Calculated properties

Pb2ZnO2Cl2 [C2/m] was studied in r2SCAN+rVV10, where its mean atomic volume equals 19.7 Å³/atom.
Within rev-vdW-DF2, MgTe (magnesium telluride) [No. 166] is found to have a lowest zone-centre optic mode frequency (negative when imaginary) of 60.37 cm⁻¹.
Within PBEsol, Föppl-structure LiO (uniaxial [112̄0] strain of -0.5%) is found to have a mean atomic volume of 8.0 Å³/atom. Experiment gives unstrained LiO (P63/mmc) a volume of 8.47 Å³/atom (diffraction).
LaHTe2 [P21/m] was studied in PBEsol+D3(BJ), where its me* equals 0.90 m0.